Br3 Cs1 Hg1 (#194)
functional: HSE06
calculated energy gap: 2.56 eV
lab value: Br3 Cs1 Hg1 (trigonal noncentrosymmetric, P32): band gap = 3.0 eV (powder, UV-vis diffuse reflectance)

O6 Si2 Ti1 (#21)
functional: PBE0
calculated minimum direct band gap: 6.890 eV

violarite (FeNi₂S₄)
functional: MACE-MPA-0 (machine-learned potential)
formation energy from the elements: -0.38 eV per atom

Mn1 O4 Ru1 (#65)
functional: PBE
remark: doubtful
formation energy from the elements: -1.34 eV per atom

Si5 Sn1 (#157)
functional: PBE
remark: doubtful: the gap is so narrow that the bands may be inverted
average electron effective mass: 0.29 mₑ

O4 Ti1 V1 (#65)
functional: PBEsol
density of states N(E) averaged over approximately EF ± 0.2 eV: 0.461 states/eV per atom
spin polarization P close to the Fermi level: 97.34 %
largest on-site spin moment: 0.734 μB

As7 Ga3 In4 (#160), in the unit cell of In₄Ga₃Sb₇
functional: PBE
⟨dNN⟩: 2.749 angstrom
mean bond length between the As site and its 4 nearest neighbours: 2.800 angstrom

aluminum chloride (AlCl₃), 2D sheet, strained +2% along both in-plane axes
functional: PBE
average electron effective mass: 0.66 mₑ

B2 AlPd (Pm-3m)
functional: SCAN
formation energy from the elements: -1.05 eV per atom
lab value: AlPd (phase not stated): formation enthalpy = -185 kJ/mol

cubic perovskite cesium calcium chloride (#221), (110) biaxial strain, ε = +1.5%
functional: PBE
lowest zone-centre optic mode frequency (negative when imaginary): 34.65 cm⁻¹

C2 Si1 Ta1 (#156)
functional: PBEsol
remark: doubtful
unit cell dimension c: 16.30 angstrom

ScAlO3 (R-3)
functional: LDA
elastic stiffness constant C33: 344.0 GPa
elastic stiffness constant C44: 114.1 GPa
Voigt-Reuss-Hill Poisson ratio ν_VRH: 0.296
longitudinal wave speed cL in a polycrystal: 9.420 km/s
polycrystalline transverse sound velocity: 5.071 km/s
ΘD (elastic): 789.8 K
lab value: ScAlO3 (perovskite, Pnma): longitudinal speed of sound = 10.08 km/s (isotropic aggregate value), transverse speed of sound = 5.72 km/s (isotropic aggregate value)